DFT results

1. Ba2Zr2O5 (Imma, no. 74): r²SCAN 11 component of the elastic stiffness tensor in Voigt notation 201 GPa, 12 component of the elastic stiffness tensor in Voigt notation 68.3 GPa, 13 component of the elastic stiffness tensor in Voigt notation 62.8 GPa, 22 component of the elastic stiffness tensor in Voigt notation 301 GPa, 23 component of the elastic stiffness tensor in Voigt notation 69.2 GPa, 33 component of the elastic stiffness tensor in Voigt notation 208 GPa
2. Sc2CoZn3 (R-3m, no. 166): r²SCAN 11 component of the elastic stiffness tensor in Voigt notation 179 GPa, 12 component of the elastic stiffness tensor in Voigt notation 76.2 GPa, 13 component of the elastic stiffness tensor in Voigt notation 51.2 GPa, 33 component of the elastic stiffness tensor in Voigt notation 187 GPa, 44 component of the elastic stiffness tensor in Voigt notation 62.9 GPa, 14 component of the elastic stiffness tensor in Voigt notation 9.9 GPa
3. CrNiPdPt (I-4m2): r²SCAN 11 component of the elastic stiffness tensor in Voigt notation 272 GPa, 12 component of the elastic stiffness tensor in Voigt notation 139 GPa, 13 component of the elastic stiffness tensor in Voigt notation 153 GPa, 33 component of the elastic stiffness tensor in Voigt notation 259 GPa, 44 component of the elastic stiffness tensor in Voigt notation 122 GPa, 66 component of the elastic stiffness tensor in Voigt notation 118 GPa
4. ScCuGa2 (Cmcm, no. 63): r²SCAN 11 component of the elastic stiffness tensor in Voigt notation 198 GPa, 12 component of the elastic stiffness tensor in Voigt notation 48.8 GPa, 13 component of the elastic stiffness tensor in Voigt notation 92.0 GPa, 22 component of the elastic stiffness tensor in Voigt notation 191 GPa, 23 component of the elastic stiffness tensor in Voigt notation 51.3 GPa, 33 component of the elastic stiffness tensor in Voigt notation 174 GPa
5. C4H7CdN3O6S (P-1): r²SCAN+rVV10 45 component of the elastic stiffness tensor in Voigt notation 1.7 GPa, 46 component of the elastic stiffness tensor in Voigt notation 0.0 GPa, 56 component of the elastic stiffness tensor in Voigt notation -8.6 GPa
6. BaAgAs (P-6m2): r²SCAN+rVV10 11 component of the elastic stiffness tensor in Voigt notation 118 GPa, 12 component of the elastic stiffness tensor in Voigt notation 38.9 GPa, 13 component of the elastic stiffness tensor in Voigt notation 26.8 GPa, 33 component of the elastic stiffness tensor in Voigt notation 75.0 GPa, 44 component of the elastic stiffness tensor in Voigt notation 28.3 GPa
7. LaIr3AuB (P6/mmm, no. 191): r²SCAN 11 component of the elastic stiffness tensor in Voigt notation 311 GPa, 12 component of the elastic stiffness tensor in Voigt notation 142 GPa, 13 component of the elastic stiffness tensor in Voigt notation 146 GPa, 33 component of the elastic stiffness tensor in Voigt notation 321 GPa, 44 component of the elastic stiffness tensor in Voigt notation 61.3 GPa
8. La4Bi2AsN2 (C2/m, no. 12): r²SCAN+rVV10 46 component of the elastic stiffness tensor in Voigt notation -2.3 GPa
9. Ti4TaMn (C2/m): r²SCAN 46 component of the elastic stiffness tensor in Voigt notation -10.1 GPa
10. Bi3Ga5O12 (Ia-3d): r²SCAN 11 component of the elastic stiffness tensor in Voigt notation 262 GPa, 12 component of the elastic stiffness tensor in Voigt notation 113 GPa, 44 component of the elastic stiffness tensor in Voigt notation 69.9 GPa
11. BaDyFe4O7 (P1, no. 1): r²SCAN+U 45 component of the elastic stiffness tensor in Voigt notation -4.1 GPa, 46 component of the elastic stiffness tensor in Voigt notation -2.7 GPa, 56 component of the elastic stiffness tensor in Voigt notation 1.7 GPa
12. Cs2U2W2O13 (P-1, no. 2): r²SCAN 11 component of the elastic stiffness tensor in Voigt notation 36.7 GPa, 12 component of the elastic stiffness tensor in Voigt notation 22.8 GPa, 13 component of the elastic stiffness tensor in Voigt notation 16.6 GPa, 22 component of the elastic stiffness tensor in Voigt notation 95.7 GPa, 23 component of the elastic stiffness tensor in Voigt notation 43.8 GPa, 33 component of the elastic stiffness tensor in Voigt notation 93.1 GPa
13. SrAg8Ga4 (I4/mmm, no. 139): r²SCAN 11 component of the elastic stiffness tensor in Voigt notation 139 GPa, 12 component of the elastic stiffness tensor in Voigt notation 52.5 GPa, 13 component of the elastic stiffness tensor in Voigt notation 58.0 GPa, 33 component of the elastic stiffness tensor in Voigt notation 137 GPa, 44 component of the elastic stiffness tensor in Voigt notation 8.9 GPa, 66 component of the elastic stiffness tensor in Voigt notation 21.9 GPa
14. AgTe2S (Cm, no. 8): r²SCAN+rVV10 11 component of the elastic stiffness tensor in Voigt notation 41.8 GPa, 12 component of the elastic stiffness tensor in Voigt notation 25.4 GPa, 13 component of the elastic stiffness tensor in Voigt notation 27.5 GPa, 22 component of the elastic stiffness tensor in Voigt notation 87.5 GPa, 23 component of the elastic stiffness tensor in Voigt notation 37.6 GPa, 33 component of the elastic stiffness tensor in Voigt notation 57.5 GPa
15. BiSn3S6 (P21/m, no. 11): r²SCAN+rVV10 46 component of the elastic stiffness tensor in Voigt notation 11.8 GPa
16. C8H9NOS (P-1): r²SCAN+rVV10 45 component of the elastic stiffness tensor in Voigt notation 1.5 GPa, 46 component of the elastic stiffness tensor in Voigt notation -0.7 GPa, 56 component of the elastic stiffness tensor in Voigt notation 0.3 GPa
17. C11H18EuI2N4O3 (P-1, no. 2): r²SCAN+rVV10 24 component of the elastic stiffness tensor in Voigt notation 2.5 GPa, 25 component of the elastic stiffness tensor in Voigt notation 1.0 GPa, 26 component of the elastic stiffness tensor in Voigt notation 2.1 GPa, 34 component of the elastic stiffness tensor in Voigt notation 0.5 GPa, 35 component of the elastic stiffness tensor in Voigt notation 1.4 GPa, 36 component of the elastic stiffness tensor in Voigt notation 1.8 GPa
18. CoNiGe4 (R-3m): r²SCAN 11 component of the elastic stiffness tensor in Voigt notation 194 GPa, 12 component of the elastic stiffness tensor in Voigt notation 101 GPa, 13 component of the elastic stiffness tensor in Voigt notation 95.7 GPa, 33 component of the elastic stiffness tensor in Voigt notation 202 GPa, 44 component of the elastic stiffness tensor in Voigt notation 44.1 GPa, 14 component of the elastic stiffness tensor in Voigt notation -5.4 GPa
19. VNiAu (I4mm, no. 107): r²SCAN (remark: elastically unstable) 11 component of the elastic stiffness tensor in Voigt notation 193 GPa, 12 component of the elastic stiffness tensor in Voigt notation 197 GPa, 13 component of the elastic stiffness tensor in Voigt notation 144 GPa, 33 component of the elastic stiffness tensor in Voigt notation 266 GPa, 44 component of the elastic stiffness tensor in Voigt notation 99.9 GPa, 66 component of the elastic stiffness tensor in Voigt notation 146 GPa
20. MnAl2TiO6 (R3, no. 146): r²SCAN+U 11 component of the elastic stiffness tensor in Voigt notation 399 GPa, 12 component of the elastic stiffness tensor in Voigt notation 179 GPa, 13 component of the elastic stiffness tensor in Voigt notation 112 GPa, 33 component of the elastic stiffness tensor in Voigt notation 333 GPa, 44 component of the elastic stiffness tensor in Voigt notation 94.0 GPa, 14 component of the elastic stiffness tensor in Voigt notation 20.8 GPa
21. PtRhTe4 (P2/m, no. 10): r²SCAN+rVV10 11 component of the elastic stiffness tensor in Voigt notation 62.8 GPa, 12 component of the elastic stiffness tensor in Voigt notation 32.4 GPa, 13 component of the elastic stiffness tensor in Voigt notation 31.9 GPa, 22 component of the elastic stiffness tensor in Voigt notation 147 GPa, 23 component of the elastic stiffness tensor in Voigt notation 56.4 GPa, 33 component of the elastic stiffness tensor in Voigt notation 144 GPa
22. Ca6Se5 (C2/m, no. 12): r²SCAN+rVV10 11 component of the elastic stiffness tensor in Voigt notation 86.8 GPa, 12 component of the elastic stiffness tensor in Voigt notation 23.2 GPa, 13 component of the elastic stiffness tensor in Voigt notation 27.9 GPa, 22 component of the elastic stiffness tensor in Voigt notation 86.6 GPa, 23 component of the elastic stiffness tensor in Voigt notation 27.9 GPa, 33 component of the elastic stiffness tensor in Voigt notation 81.8 GPa
23. Ba2SiAs2 (P21/c, no. 14): r²SCAN+rVV10 44 component of the elastic stiffness tensor in Voigt notation 20.5 GPa, 55 component of the elastic stiffness tensor in Voigt notation 24.1 GPa, 66 component of the elastic stiffness tensor in Voigt notation 30.8 GPa, 15 component of the elastic stiffness tensor in Voigt notation 6.6 GPa, 25 component of the elastic stiffness tensor in Voigt notation -7.3 GPa, 35 component of the elastic stiffness tensor in Voigt notation 8.9 GPa
24. CaTi(SO4)3 (R3c, no. 161): r²SCAN 11 component of the elastic stiffness tensor in Voigt notation 89.3 GPa, 12 component of the elastic stiffness tensor in Voigt notation 32.7 GPa, 13 component of the elastic stiffness tensor in Voigt notation 65.1 GPa, 33 component of the elastic stiffness tensor in Voigt notation 88.7 GPa, 44 component of the elastic stiffness tensor in Voigt notation 52.7 GPa, 14 component of the elastic stiffness tensor in Voigt notation -20.3 GPa
25. La2NiSn3 (Cm, no. 8): r²SCAN 11 component of the elastic stiffness tensor in Voigt notation 111 GPa, 12 component of the elastic stiffness tensor in Voigt notation 52.7 GPa, 13 component of the elastic stiffness tensor in Voigt notation 30.1 GPa, 22 component of the elastic stiffness tensor in Voigt notation 122 GPa, 23 component of the elastic stiffness tensor in Voigt notation 50.6 GPa, 33 component of the elastic stiffness tensor in Voigt notation 109 GPa
26. ScFe2BC (Cmcm): r²SCAN 11 component of the elastic stiffness tensor in Voigt notation 280 GPa, 12 component of the elastic stiffness tensor in Voigt notation 120 GPa, 13 component of the elastic stiffness tensor in Voigt notation 136 GPa, 22 component of the elastic stiffness tensor in Voigt notation 334 GPa, 23 component of the elastic stiffness tensor in Voigt notation 89.0 GPa, 33 component of the elastic stiffness tensor in Voigt notation 364 GPa
27. alpha-Li2O: r²SCAN 11 component of the elastic stiffness tensor in Voigt notation 219 GPa, 12 component of the elastic stiffness tensor in Voigt notation 21.3 GPa, 44 component of the elastic stiffness tensor in Voigt notation 63.7 GPa; vs experiment: C11 = 202 GPa (300 K, inelastic neutron scattering), C12 = 21.5 GPa (300 K, inelastic neutron scattering), C44 = 67 GPa
28. Sr2LaSe3 (P-3m1, no. 164): r²SCAN+rVV10 11 component of the elastic stiffness tensor in Voigt notation 97.6 GPa, 12 component of the elastic stiffness tensor in Voigt notation 27.9 GPa, 13 component of the elastic stiffness tensor in Voigt notation 40.2 GPa, 33 component of the elastic stiffness tensor in Voigt notation 87.1 GPa, 44 component of the elastic stiffness tensor in Voigt notation 47.5 GPa, 14 component of the elastic stiffness tensor in Voigt notation 18.5 GPa
29. AgAu2 (Immm, no. 71): r²SCAN 11 component of the elastic stiffness tensor in Voigt notation 189 GPa, 12 component of the elastic stiffness tensor in Voigt notation 123 GPa, 13 component of the elastic stiffness tensor in Voigt notation 101 GPa, 22 component of the elastic stiffness tensor in Voigt notation 158 GPa, 23 component of the elastic stiffness tensor in Voigt notation 124 GPa, 33 component of the elastic stiffness tensor in Voigt notation 183 GPa
30. Sc2Pt9Ga (P4/mmm, no. 123): r²SCAN 11 component of the elastic stiffness tensor in Voigt notation 316 GPa, 12 component of the elastic stiffness tensor in Voigt notation 179 GPa, 13 component of the elastic stiffness tensor in Voigt notation 180 GPa, 33 component of the elastic stiffness tensor in Voigt notation 319 GPa, 44 component of the elastic stiffness tensor in Voigt notation 107 GPa, 66 component of the elastic stiffness tensor in Voigt notation 109 GPa
31. GeAsP (C2, no. 5): r²SCAN+rVV10 46 component of the elastic stiffness tensor in Voigt notation -12.0 GPa
32. Ag2CuRhO4 (P2/m, no. 10): r²SCAN 11 component of the elastic stiffness tensor in Voigt notation 218 GPa, 12 component of the elastic stiffness tensor in Voigt notation 92.5 GPa, 13 component of the elastic stiffness tensor in Voigt notation 112 GPa, 22 component of the elastic stiffness tensor in Voigt notation 218 GPa, 23 component of the elastic stiffness tensor in Voigt notation 113 GPa, 33 component of the elastic stiffness tensor in Voigt notation 373 GPa